Formula & Symmetry & expt. & Method & Remark & Result \\
\hline
RbPSe₆ & #29 & a = 11.776, b = 6.858, c = 11.46 Å (293 K, diffraction, on the paper's own axes) & PBE+D3 & - & length of lattice vector a 11.835 Å; lattice parameter b 6.761 Å; lattice parameter c 11.187 Å \\
antifluorite sodium sulfide & #225 & a = 6.53 Å (fluorite, X-ray diffraction) & revTPSS & - & length of lattice vector a 6.563 Å \\
Cs₃Cu₂I₅ & #62 & a = 10.174, b = 11.653, c = 14.362 Å (diffraction, on the paper's own axes) & revTPSS & it relaxed far from the starting structure & length of lattice vector a 10.291 Å; lattice parameter b 11.785 Å; lattice parameter c 14.454 Å \\
NaLiHSiB₃O₈ & #14 & - & PBE & - & length of lattice vector a 6.843 Å; lattice parameter b 13.998 Å; lattice parameter c 7.806 Å; interaxial angle β 124.45 deg \\